First-principles data

[DFT (r2SCAN)] Ni₂ZrSn in P6₃/mmc, no. 194: V/N = 15.8 Å3/atom; vs experiment: Ni2ZrSn (Fm-3m): volume 15.38 Å³/atom (diffraction)